compound; space group; theory; calculated band gap [eV]; lab value
tetradymite-type Sb2Te2Se; R-3m; HSEsol; 0.21; band gap = 0.34 eV (296 K, optical transmission)
topaz-OH (Al2SiO4(OH)2); Pnma; MS2; 5.99; -
CoB; Pnma; RPBE; 0.00; band gap = 0 eV (a metal, no gap)
spinel CdSc2S4; -; r²SCAN+D3; 1.34; band gap = 2.3 eV (spinel)